Relaxed structures from a DFT study of Mg on Mo's site in MoSe2 (P63/mmc)

They can include metastable forms and reference structures, such as a clean host or a free molecule. Learned potentials proposed many of the starting structures, and made any amorphous part.

A periodic cell (MgMo17Se36, charge -2), relaxed in HSE06:
54
Lattice="9.916 0 0 4.958 8.5875 0 0 0 13.0926" pbc="T T T"
Se 1.735 0.885 1.62
Se 8.166 0.894 1.619
Se 4.941 0.953 1.624
Se 3.315 3.828 1.644
Se 6.633 3.816 1.648
Se 9.902 3.913 1.625
Se 8.298 6.689 1.588
Se 11.546 6.668 1.607
Se 4.965 6.722 1.657
Mo 3.35 1.919 3.268
Mo 6.532 1.898 3.27
Mg 9.914 1.906 3.274
Mo 4.975 4.79 3.269
Mo 11.591 4.821 3.269
Mo 8.257 4.871 3.269
Mo 6.717 7.575 3.268
Mo 9.908 7.619 3.269
Mo 13.14 7.569 3.268
Se 1.736 0.884 4.916
Se 8.166 0.892 4.92
Se 4.941 0.951 4.914
Se 3.315 3.828 4.894
Se 6.633 3.816 4.889
Se 9.903 3.914 4.916
Se 4.965 6.722 4.88
Se 8.298 6.689 4.949
Se 11.547 6.667 4.93
Se 3.305 1.91 8.177
Se 6.611 1.908 8.176
Se 9.916 1.909 8.177
Se 4.959 4.772 8.178
Se 8.264 4.771 8.177
Se 11.568 4.77 8.176
Se 6.611 7.634 8.178
Se 9.917 7.637 8.18
Se 13.221 7.635 8.176
Mo 1.658 0.957 9.817
Mo 4.962 0.962 9.818
Mo 8.265 0.957 9.817
Mo 3.308 3.82 9.817
Mo 6.615 3.819 9.817
Mo 9.92 3.822 9.817
Mo 4.962 6.685 9.817
Mo 8.266 6.682 9.817
Mo 11.575 6.681 9.816
Se 3.304 1.909 11.458
Se 6.612 1.907 11.458
Se 9.916 1.908 11.456
Se 4.959 4.771 11.455
Se 8.264 4.77 11.455
Se 11.57 4.77 11.456
Se 6.612 7.635 11.456
Se 9.919 7.634 11.454
Se 13.221 7.635 11.457

A periodic cell (MgMo17Se36, charge -2), relaxed in HSE06:
54
Lattice="9.916 0 0 4.958 8.5875 0 0 0 13.0926" pbc="T T T"
Se 1.745 0.894 1.604
Se 4.969 0.94 1.603
Se 8.207 0.92 1.624
Se 9.91 3.927 1.604
Se 8.286 6.69 1.59
Se 11.553 6.699 1.604
Se 3.275 3.802 1.666
Se 6.619 3.812 1.651
Se 4.953 6.699 1.656
Mo 3.378 1.845 3.269
Mo 6.549 1.883 3.268
Mg 9.946 1.929 3.271
Mo 4.953 4.769 3.269
Mo 8.239 4.863 3.27
Mo 11.545 4.866 3.269
Mo 6.691 7.566 3.269
Mo 9.913 7.634 3.269
Mo 13.157 7.594 3.27
Se 1.747 0.894 4.935
Se 4.971 0.939 4.935
Se 8.208 0.918 4.915
Se 3.275 3.802 4.872
Se 6.619 3.811 4.887
Se 9.91 3.927 4.937
Se 4.954 6.698 4.884
Se 8.286 6.689 4.949
Se 11.553 6.697 4.935
Se 3.305 1.909 8.176
Se 6.612 1.908 8.176
Se 9.916 1.909 8.177
Se 4.957 4.771 8.177
Se 8.263 4.77 8.177
Se 11.568 4.77 8.175
Se 6.609 7.634 8.177
Se 9.917 7.636 8.18
Se 13.221 7.636 8.175
Mo 1.658 0.957 9.816
Mo 4.961 0.961 9.817
Mo 8.266 0.957 9.816
Mo 3.307 3.819 9.816
Mo 6.614 3.819 9.816
Mo 9.919 3.822 9.817
Mo 4.96 6.683 9.816
Mo 8.265 6.682 9.816
Mo 11.575 6.681 9.816
Se 3.304 1.908 11.458
Se 6.612 1.907 11.457
Se 9.917 1.908 11.456
Se 4.957 4.77 11.456
Se 8.263 4.769 11.455
Se 11.569 4.77 11.456
Se 6.61 7.634 11.456
Se 9.918 7.633 11.453
Se 13.221 7.635 11.457

A periodic cell (MgMo17Se36), relaxed in HSE06:
54
Lattice="9.916 0 0 4.958 8.5875 0 0 0 13.0926" pbc="T T T"
Se 1.783 0.856 1.608
Se 4.996 0.945 1.614
Se 8.245 0.939 1.624
Se 6.62 3.819 1.646
Se 9.9 3.99 1.611
Se 4.965 6.675 1.641
Se 8.296 6.703 1.558
Se 11.578 6.724 1.612
Se 3.249 3.786 1.673
Mo 3.38 1.815 3.274
Mo 6.58 1.898 3.273
Mg 9.978 1.947 3.271
Mo 4.947 4.759 3.273
Mo 8.201 4.911 3.275
Mo 11.527 4.888 3.273
Mo 6.691 7.506 3.271
Mo 9.922 7.641 3.273
Mo 13.206 7.601 3.273
Se 1.782 0.857 4.934
Se 4.998 0.944 4.933
Se 8.247 0.938 4.921
Se 3.249 3.786 4.874
Se 6.62 3.819 4.901
Se 9.899 3.989 4.936
Se 4.965 6.675 4.904
Se 11.579 6.722 4.934
Se 8.296 6.704 4.988
Se 3.318 1.914 8.182
Se 6.624 1.915 8.182
Se 9.93 1.916 8.182
Se 4.967 4.776 8.183
Se 8.274 4.777 8.183
Se 11.581 4.779 8.181
Se 6.621 7.64 8.185
Se 9.93 7.643 8.185
Se 13.234 7.642 8.182
Mo 1.67 0.965 9.819
Mo 4.975 0.968 9.819
Mo 8.281 0.966 9.819
Mo 3.32 3.826 9.818
Mo 6.625 3.827 9.819
Mo 9.932 3.829 9.818
Mo 4.973 6.689 9.818
Mo 8.278 6.69 9.818
Mo 11.588 6.69 9.818
Se 3.318 1.915 11.456
Se 6.624 1.915 11.455
Se 9.93 1.917 11.455
Se 4.967 4.775 11.454
Se 8.274 4.777 11.452
Se 11.581 4.779 11.455
Se 6.621 7.639 11.454
Se 9.931 7.641 11.452
Se 13.234 7.641 11.455

A periodic cell (MgMo17Se36, charge -1, net moment 1 μB), relaxed in HSE06:
54
Lattice="9.916 0 0 4.958 8.5875 0 0 0 13.0926" pbc="T T T"
Se 1.74 0.882 1.604
Se 4.962 0.94 1.609
Se 8.203 0.919 1.612
Se 9.902 3.942 1.603
Se 4.96 6.689 1.647
Se 8.286 6.699 1.584
Se 11.558 6.698 1.606
Se 3.279 3.802 1.658
Se 6.627 3.81 1.654
Mo 3.365 1.857 3.269
Mo 6.548 1.873 3.269
Mg 9.937 1.931 3.271
Mo 4.952 4.766 3.27
Mo 8.251 4.88 3.27
Mo 11.558 4.857 3.27
Mo 6.68 7.568 3.269
Mo 9.91 7.63 3.269
Mo 13.17 7.59 3.269
Se 1.74 0.882 4.934
Se 4.963 0.939 4.93
Se 8.203 0.918 4.927
Se 3.279 3.802 4.882
Se 6.627 3.81 4.885
Se 9.902 3.942 4.938
Se 4.961 6.689 4.892
Se 11.558 6.697 4.933
Se 8.286 6.699 4.955
Se 3.305 1.908 8.178
Se 6.611 1.908 8.178
Se 9.917 1.909 8.178
Se 4.957 4.771 8.179
Se 8.262 4.77 8.179
Se 11.568 4.77 8.177
Se 6.609 7.633 8.18
Se 9.917 7.635 8.181
Se 13.222 7.635 8.178
Mo 1.657 0.958 9.816
Mo 4.962 0.961 9.817
Mo 8.268 0.958 9.816
Mo 3.308 3.819 9.816
Mo 6.614 3.819 9.816
Mo 9.92 3.822 9.816
Mo 4.961 6.683 9.816
Mo 8.265 6.682 9.816
Mo 11.575 6.682 9.816
Se 3.304 1.908 11.455
Se 6.612 1.908 11.455
Se 9.917 1.909 11.455
Se 4.957 4.769 11.453
Se 8.262 4.769 11.453
Se 11.569 4.77 11.454
Se 6.61 7.633 11.454
Se 9.918 7.633 11.451
Se 13.221 7.634 11.454

A periodic cell (MgMo17Se36, charge +1, net moment 1 μB), relaxed in DD-RSH-CAM with forces of up to 0.12 eV/Å left:
54
Lattice="9.916 0 0 4.958 8.5875 0 0 0 13.0926" pbc="T T T"
Se 1.764 0.866 1.592
Se 8.236 0.927 1.599
Se 4.991 0.953 1.628
Se 6.637 3.817 1.649
Se 9.897 3.976 1.6
Se 4.971 6.666 1.633
Se 8.29 6.709 1.569
Se 11.578 6.712 1.617
Se 3.269 3.795 1.658
Mo 3.351 1.84 3.272
Mo 6.593 1.885 3.283
Mg 9.959 1.942 3.269
Mo 4.957 4.75 3.274
Mo 8.244 4.905 3.277
Mo 11.539 4.854 3.273
Mo 6.673 7.54 3.269
Mo 9.923 7.642 3.273
Mo 13.21 7.604 3.267
Se 1.752 0.869 4.947
Se 8.236 0.933 4.945
Se 4.98 0.952 4.923
Se 3.267 3.798 4.889
Se 6.638 3.822 4.906
Se 4.968 6.67 4.908
Se 11.582 6.716 4.927
Se 9.902 3.981 4.951
Se 8.288 6.713 4.977
Se 3.319 1.913 8.184
Se 6.623 1.912 8.183
Se 9.93 1.915 8.183
Se 4.968 4.776 8.185
Se 8.276 4.777 8.182
Se 11.58 4.777 8.181
Se 6.622 7.639 8.186
Se 9.929 7.643 8.186
Se 13.236 7.641 8.183
Mo 1.67 0.965 9.82
Mo 4.976 0.968 9.819
Mo 8.282 0.966 9.818
Mo 3.32 3.826 9.819
Mo 6.628 3.827 9.817
Mo 9.933 3.83 9.817
Mo 4.974 6.691 9.82
Mo 8.279 6.689 9.818
Mo 11.587 6.691 9.816
Se 3.317 1.915 11.456
Se 6.625 1.916 11.454
Se 9.928 1.918 11.454
Se 4.968 4.776 11.452
Se 8.274 4.779 11.451
Se 11.579 4.78 11.453
Se 6.623 7.64 11.454
Se 9.93 7.641 11.451
Se 13.232 7.642 11.454

A periodic cell (MgMo17Se36, net moment 2 μB), relaxed in DD-RSH-CAM with forces of up to 0.12 eV/Å left:
54
Lattice="9.916 0 0 4.958 8.5875 0 0 0 13.0926" pbc="T T T"
Se 1.744 0.882 1.598
Se 4.974 0.947 1.623
Se 8.206 0.916 1.591
Se 6.616 3.812 1.642
Se 9.903 3.94 1.604
Se 4.956 6.686 1.64
Se 8.28 6.693 1.597
Se 11.565 6.703 1.612
Se 3.277 3.804 1.652
Mo 3.348 1.855 3.269
Mo 6.57 1.894 3.271
Mg 9.927 1.914 3.271
Mo 4.948 4.765 3.27
Mo 8.255 4.845 3.271
Mo 11.538 4.846 3.27
Mo 6.668 7.583 3.269
Mo 9.923 7.637 3.269
Mo 13.183 7.598 3.268
Se 1.743 0.881 4.94
Se 4.972 0.946 4.917
Se 8.205 0.916 4.949
Se 3.277 3.803 4.886
Se 6.616 3.812 4.9
Se 9.905 3.942 4.938
Se 4.956 6.686 4.898
Se 8.281 6.692 4.942
Se 11.566 6.703 4.926
Se 3.306 1.907 8.179
Se 6.61 1.907 8.179
Se 9.917 1.908 8.179
Se 4.957 4.77 8.18
Se 8.263 4.771 8.179
Se 11.568 4.771 8.178
Se 6.61 7.633 8.181
Se 9.917 7.635 8.181
Se 13.222 7.634 8.179
Mo 1.658 0.958 9.817
Mo 4.963 0.961 9.816
Mo 8.268 0.958 9.816
Mo 3.308 3.82 9.816
Mo 6.615 3.82 9.815
Mo 9.92 3.822 9.815
Mo 4.962 6.683 9.817
Mo 8.266 6.683 9.816
Mo 11.575 6.683 9.816
Se 3.305 1.908 11.454
Se 6.611 1.909 11.453
Se 9.916 1.909 11.453
Se 4.957 4.769 11.452
Se 8.263 4.771 11.451
Se 11.568 4.772 11.453
Se 6.61 7.633 11.453
Se 9.917 7.634 11.451
Se 13.221 7.634 11.453

A periodic cell (MgMo17Se36, charge -1, net moment 3 μB), relaxed in DD-RSH-CAM:
54
Lattice="9.916 0 0 4.958 8.5875 0 0 0 13.0926" pbc="T T T"
Se 1.731 0.895 1.597
Se 4.966 0.942 1.61
Se 8.208 0.92 1.604
Se 9.905 3.926 1.595
Se 8.281 6.694 1.603
Se 11.56 6.697 1.609
Se 3.281 3.805 1.656
Se 6.624 3.812 1.652
Se 4.959 6.692 1.653
Mo 3.36 1.861 3.269
Mo 6.554 1.874 3.269
Mg 9.934 1.925 3.271
Mo 4.951 4.765 3.269
Mo 8.264 4.849 3.269
Mo 11.554 4.845 3.27
Mo 6.676 7.595 3.27
Mo 9.919 7.637 3.269
Mo 13.162 7.6 3.27
Se 1.732 0.893 4.943
Se 4.966 0.941 4.929
Se 8.207 0.92 4.936
Se 3.282 3.804 4.883
Se 6.624 3.812 4.886
Se 9.905 3.925 4.945
Se 4.959 6.692 4.887
Se 8.283 6.692 4.936
Se 11.56 6.696 4.93
Se 3.305 1.908 8.178
Se 6.611 1.907 8.178
Se 9.916 1.909 8.178
Se 4.957 4.771 8.178
Se 8.263 4.771 8.178
Se 11.568 4.771 8.177
Se 6.609 7.633 8.178
Se 9.916 7.634 8.181
Se 13.222 7.635 8.177
Mo 1.658 0.957 9.816
Mo 4.962 0.96 9.817
Mo 8.267 0.958 9.816
Mo 3.308 3.82 9.816
Mo 6.614 3.819 9.816
Mo 9.92 3.822 9.816
Mo 4.961 6.683 9.817
Mo 8.265 6.682 9.816
Mo 11.575 6.682 9.816
Se 3.305 1.908 11.455
Se 6.612 1.908 11.455
Se 9.917 1.909 11.454
Se 4.958 4.77 11.454
Se 8.262 4.77 11.454
Se 11.569 4.771 11.454
Se 6.61 7.633 11.455
Se 9.916 7.633 11.451
Se 13.221 7.634 11.455

A periodic cell (MgMo17Se36, charge -2, net moment 2 μB), relaxed in DD-RSH-CAM:
54
Lattice="9.916 0 0 4.958 8.5875 0 0 0 13.0926" pbc="T T T"
Se 1.742 0.894 1.604
Se 4.975 0.937 1.594
Se 8.211 0.925 1.622
Se 9.909 3.934 1.601
Se 8.281 6.694 1.594
Se 11.561 6.71 1.598
Se 3.265 3.795 1.674
Se 6.619 3.809 1.652
Se 4.955 6.687 1.651
Mo 3.389 1.827 3.27
Mo 6.545 1.881 3.269
Mg 9.947 1.934 3.271
Mo 4.952 4.766 3.269
Mo 8.238 4.866 3.269
Mo 11.538 4.885 3.269
Mo 6.674 7.565 3.27
Mo 9.919 7.64 3.269
Mo 13.172 7.59 3.27
Se 1.744 0.894 4.935
Se 4.977 0.935 4.945
Se 8.212 0.922 4.918
Se 3.264 3.796 4.864
Se 6.619 3.809 4.886
Se 9.908 3.933 4.939
Se 4.955 6.686 4.89
Se 8.282 6.693 4.945
Se 11.561 6.708 4.94
Se 3.305 1.908 8.175
Se 6.612 1.907 8.176
Se 9.917 1.909 8.176
Se 4.956 4.77 8.177
Se 8.263 4.77 8.176
Se 11.567 4.77 8.175
Se 6.609 7.633 8.176
Se 9.916 7.636 8.18
Se 13.222 7.636 8.174
Mo 1.658 0.956 9.816
Mo 4.962 0.961 9.817
Mo 8.267 0.958 9.816
Mo 3.307 3.819 9.816
Mo 6.614 3.819 9.816
Mo 9.919 3.823 9.817
Mo 4.961 6.683 9.816
Mo 8.264 6.681 9.816
Mo 11.575 6.681 9.815
Se 3.304 1.907 11.458
Se 6.614 1.907 11.458
Se 9.917 1.908 11.457
Se 4.957 4.769 11.456
Se 8.262 4.769 11.456
Se 11.569 4.771 11.457
Se 6.609 7.634 11.457
Se 9.918 7.632 11.453
Se 13.222 7.635 11.457

A periodic cell (MgMo17Se36, charge -3, net moment 1 μB), relaxed in DD-RSH-CAM with forces of up to 0.11 eV/Å left:
54
Lattice="9.916 0 0 4.958 8.5875 0 0 0 13.0926" pbc="T T T"
Se 1.747 0.898 1.61
Se 4.976 0.942 1.602
Se 8.217 0.916 1.625
Se 6.623 3.819 1.648
Se 9.919 3.895 1.601
Se 8.306 6.678 1.598
Se 11.558 6.681 1.593
Se 3.3 3.811 1.658
Se 4.972 6.718 1.672
Mo 3.396 1.874 3.273
Mo 6.547 1.894 3.269
Mg 9.955 1.927 3.275
Mo 4.962 4.779 3.271
Mo 8.249 4.842 3.27
Mo 11.576 4.853 3.271
Mo 6.729 7.585 3.273
Mo 9.927 7.62 3.271
Mo 13.131 7.589 3.273
Se 1.752 0.895 4.938
Se 4.98 0.94 4.941
Se 8.218 0.914 4.918
Se 3.299 3.812 4.885
Se 6.625 3.819 4.89
Se 9.918 3.892 4.941
Se 4.972 6.716 4.875
Se 8.307 6.674 4.944
Se 11.557 6.679 4.95
Se 3.305 1.909 8.171
Se 6.612 1.907 8.172
Se 9.916 1.91 8.172
Se 4.957 4.773 8.173
Se 8.264 4.77 8.171
Se 11.567 4.77 8.171
Se 6.609 7.633 8.171
Se 9.916 7.636 8.176
Se 13.221 7.637 8.169
Mo 1.659 0.956 9.814
Mo 4.962 0.962 9.818
Mo 8.267 0.958 9.815
Mo 3.307 3.82 9.816
Mo 6.614 3.819 9.815
Mo 9.919 3.824 9.816
Mo 4.96 6.685 9.816
Mo 8.263 6.681 9.815
Mo 11.576 6.681 9.815
Se 3.303 1.907 11.461
Se 6.614 1.907 11.461
Se 9.917 1.908 11.458
Se 4.958 4.771 11.458
Se 8.262 4.769 11.459
Se 11.568 4.77 11.46
Se 6.611 7.635 11.459
Se 9.917 7.632 11.455
Se 13.22 7.636 11.46

A periodic cell (MgMo17Se36, charge -4), relaxed in DD-RSH-CAM with forces of up to 0.11 eV/Å left:
54
Lattice="9.916 0 0 4.958 8.5875 0 0 0 13.0926" pbc="T T T"
Se 1.71 0.909 1.605
Se 4.965 0.94 1.578
Se 8.206 0.921 1.599
Se 3.279 3.8 1.65
Se 6.616 3.813 1.636
Se 9.91 3.905 1.599
Se 4.96 6.682 1.645
Se 8.274 6.691 1.607
Se 11.563 6.699 1.586
Mo 3.386 1.853 3.261
Mo 6.525 1.885 3.256
Mg 9.922 1.912 3.258
Mo 4.953 4.765 3.26
Mo 8.256 4.842 3.256
Mo 11.56 4.864 3.259
Mo 6.663 7.585 3.264
Mo 9.924 7.639 3.261
Mo 13.167 7.568 3.265
Se 1.716 0.907 4.919
Se 4.971 0.94 4.942
Se 8.213 0.92 4.917
Se 3.278 3.802 4.87
Se 6.621 3.813 4.874
Se 9.908 3.89 4.913
Se 4.959 6.677 4.887
Se 8.276 6.687 4.914
Se 11.561 6.694 4.938
Se 3.306 1.908 8.158
Se 6.616 1.904 8.156
Se 9.92 1.912 8.161
Se 4.961 4.773 8.151
Se 8.262 4.769 8.158
Se 11.57 4.77 8.158
Se 6.607 7.628 8.157
Se 9.919 7.636 8.161
Se 13.223 7.639 8.152
Mo 1.661 0.949 9.801
Mo 4.961 0.962 9.804
Mo 8.266 0.956 9.803
Mo 3.312 3.82 9.803
Mo 6.609 3.814 9.803
Mo 9.916 3.828 9.807
Mo 4.956 6.679 9.804
Mo 8.261 6.678 9.804
Mo 11.576 6.678 9.802
Se 3.305 1.908 11.45
Se 9.921 1.909 11.446
Se 8.256 4.77 11.449
Se 11.572 4.771 11.448
Se 6.609 7.632 11.45
Se 9.92 7.634 11.446
Se 13.222 7.638 11.449
Se 6.617 1.905 11.455
Se 4.962 4.771 11.456

A periodic cell (MgMo17Se36, charge +2), relaxed in DD-RSH-CAM:
54
Lattice="9.916 0 0 4.958 8.5875 0 0 0 13.0926" pbc="T T T"
Se 1.764 0.861 1.586
Se 4.992 0.95 1.626
Se 8.227 0.916 1.597
Se 6.619 3.808 1.649
Se 9.882 3.954 1.599
Se 4.969 6.672 1.627
Se 8.286 6.693 1.567
Se 11.558 6.69 1.611
Se 3.267 3.792 1.653
Mo 13.19 7.607 3.24
Mo 3.342 1.841 3.263
Mo 6.578 1.888 3.302
Mg 9.95 1.936 3.273
Mo 4.945 4.758 3.27
Mo 11.532 4.844 3.276
Mo 8.221 4.884 3.277
Mo 6.681 7.54 3.265
Mo 9.915 7.636 3.27
Se 1.741 0.861 4.942
Se 4.956 0.946 4.925
Se 8.215 0.934 4.944
Se 3.261 3.799 4.886
Se 6.616 3.828 4.914
Se 4.953 6.682 4.894
Se 11.578 6.716 4.919
Se 9.895 3.976 4.955
Se 8.282 6.702 4.973
Se 3.308 1.905 8.185
Se 6.611 1.901 8.182
Se 9.916 1.905 8.183
Se 4.955 4.769 8.186
Se 8.264 4.77 8.182
Se 11.566 4.769 8.181
Se 6.608 7.63 8.185
Se 9.915 7.634 8.187
Se 13.224 7.634 8.183
Mo 1.658 0.959 9.817
Mo 4.965 0.96 9.819
Mo 8.268 0.958 9.815
Mo 3.307 3.819 9.815
Mo 6.617 3.819 9.81
Mo 9.921 3.823 9.813
Mo 4.962 6.686 9.82
Mo 8.265 6.682 9.815
Mo 11.576 6.685 9.813
Se 6.614 1.91 11.448
Se 9.914 1.91 11.447
Se 4.956 4.769 11.444
Se 8.259 4.771 11.445
Se 11.568 4.774 11.446
Se 6.611 7.635 11.448
Se 9.916 7.631 11.444
Se 13.216 7.637 11.449
Se 3.302 1.907 11.451

A periodic cell (MgMo17Se36, charge -2), relaxed in DD-RSH-CAM with forces of up to 0.11 eV/Å left:
54
Lattice="9.916 0 0 4.958 8.5875 0 0 0 13.0926" pbc="T T T"
Se 1.732 0.884 1.611
Se 8.172 0.897 1.61
Se 4.945 0.954 1.625
Se 3.311 3.825 1.645
Se 6.63 3.82 1.646
Se 9.902 3.909 1.617
Se 8.299 6.689 1.589
Se 11.548 6.67 1.603
Se 4.966 6.72 1.654
Mo 3.346 1.913 3.268
Mo 6.54 1.903 3.27
Mg 9.91 1.905 3.275
Mo 4.971 4.79 3.269
Mo 11.582 4.823 3.269
Mo 8.264 4.865 3.268
Mo 6.715 7.58 3.266
Mo 9.912 7.62 3.268
Mo 13.145 7.569 3.267
Se 1.731 0.884 4.922
Se 8.172 0.893 4.929
Se 4.944 0.952 4.913
Se 3.31 3.826 4.892
Se 6.631 3.819 4.891
Se 9.901 3.91 4.923
Se 4.967 6.721 4.883
Se 8.298 6.689 4.947
Se 11.549 6.668 4.933
Se 3.305 1.909 8.175
Se 6.612 1.907 8.174
Se 9.917 1.909 8.176
Se 4.959 4.773 8.177
Se 8.265 4.77 8.175
Se 11.567 4.77 8.173
Se 6.61 7.635 8.176
Se 9.918 7.637 8.179
Se 13.221 7.636 8.174
Mo 1.659 0.957 9.817
Mo 4.962 0.962 9.818
Mo 8.265 0.957 9.817
Mo 3.307 3.819 9.817
Mo 6.615 3.818 9.817
Mo 9.92 3.823 9.817
Mo 4.961 6.685 9.817
Mo 8.265 6.682 9.817
Mo 11.576 6.681 9.817
Se 3.304 1.907 11.461
Se 6.613 1.906 11.461
Se 9.917 1.908 11.458
Se 4.959 4.771 11.457
Se 8.263 4.77 11.458
Se 11.569 4.77 11.459
Se 6.612 7.636 11.46
Se 9.919 7.633 11.456
Se 13.221 7.636 11.461

A periodic cell (MgMo17Se36), relaxed in DD-RSH-CAM:
54
Lattice="9.916 0 0 4.958 8.5875 0 0 0 13.0926" pbc="T T T"
Se 1.782 0.855 1.604
Se 4.996 0.946 1.615
Se 8.247 0.94 1.62
Se 6.62 3.821 1.643
Se 9.899 3.989 1.607
Se 4.965 6.675 1.639
Se 8.296 6.702 1.557
Se 11.579 6.723 1.613
Se 3.25 3.787 1.669
Mo 3.376 1.819 3.274
Mo 6.582 1.901 3.273
Mg 9.979 1.948 3.271
Mo 4.947 4.759 3.273
Mo 8.201 4.909 3.275
Mo 11.528 4.883 3.273
Mo 6.69 7.508 3.271
Mo 9.922 7.64 3.273
Mo 13.209 7.601 3.273
Se 1.781 0.856 4.938
Se 4.998 0.945 4.932
Se 8.249 0.939 4.925
Se 3.251 3.787 4.877
Se 6.62 3.82 4.904
Se 9.899 3.988 4.94
Se 4.966 6.675 4.906
Se 11.58 6.721 4.933
Se 8.295 6.703 4.989
Se 3.318 1.914 8.181
Se 6.623 1.915 8.181
Se 9.93 1.916 8.181
Se 4.966 4.776 8.182
Se 8.273 4.777 8.182
Se 11.581 4.778 8.18
Se 6.621 7.64 8.184
Se 9.93 7.643 8.184
Se 13.234 7.642 8.181
Mo 1.67 0.965 9.819
Mo 4.975 0.968 9.819
Mo 8.281 0.966 9.819
Mo 3.32 3.826 9.818
Mo 6.625 3.827 9.819
Mo 9.933 3.83 9.818
Mo 4.973 6.689 9.818
Mo 8.278 6.69 9.818
Mo 11.588 6.69 9.818
Se 3.318 1.915 11.457
Se 6.624 1.915 11.456
Se 9.929 1.917 11.456
Se 4.967 4.775 11.455
Se 8.274 4.777 11.453
Se 11.581 4.779 11.456
Se 6.621 7.639 11.455
Se 9.931 7.641 11.453
Se 13.234 7.641 11.456

A periodic cell (MgMo17Se36, charge -1, net moment 1 μB), relaxed in DD-RSH-CAM:
54
Lattice="9.916 0 0 4.958 8.5875 0 0 0 13.0926" pbc="T T T"
Se 1.739 0.882 1.601
Se 4.962 0.94 1.609
Se 8.204 0.92 1.609
Se 9.901 3.942 1.601
Se 4.96 6.688 1.645
Se 8.286 6.699 1.582
Se 11.558 6.698 1.605
Se 3.279 3.801 1.657
Se 6.627 3.81 1.653
Mo 3.363 1.856 3.269
Mo 6.55 1.873 3.269
Mg 9.938 1.932 3.271
Mo 4.952 4.766 3.269
Mo 8.252 4.88 3.27
Mo 11.556 4.856 3.27
Mo 6.678 7.569 3.269
Mo 9.911 7.63 3.269
Mo 13.172 7.591 3.269
Se 1.739 0.881 4.937
Se 4.963 0.939 4.93
Se 8.204 0.919 4.931
Se 3.279 3.801 4.882
Se 6.627 3.81 4.886
Se 9.901 3.942 4.941
Se 4.961 6.688 4.894
Se 11.559 6.698 4.934
Se 8.286 6.699 4.956
Se 3.305 1.908 8.177
Se 6.611 1.907 8.177
Se 9.916 1.909 8.177
Se 4.956 4.77 8.178
Se 8.262 4.77 8.178
Se 11.568 4.77 8.176
Se 6.609 7.633 8.179
Se 9.916 7.635 8.181
Se 13.222 7.635 8.177
Mo 1.657 0.958 9.816
Mo 4.962 0.961 9.817
Mo 8.268 0.958 9.816
Mo 3.308 3.819 9.816
Mo 6.614 3.819 9.816
Mo 9.92 3.822 9.816
Mo 4.961 6.683 9.816
Mo 8.265 6.682 9.816
Mo 11.576 6.682 9.816
Se 3.304 1.908 11.456
Se 6.612 1.907 11.456
Se 9.916 1.909 11.455
Se 4.957 4.769 11.454
Se 8.262 4.769 11.453
Se 11.569 4.77 11.455
Se 6.609 7.633 11.454
Se 9.918 7.633 11.451
Se 13.221 7.634 11.455
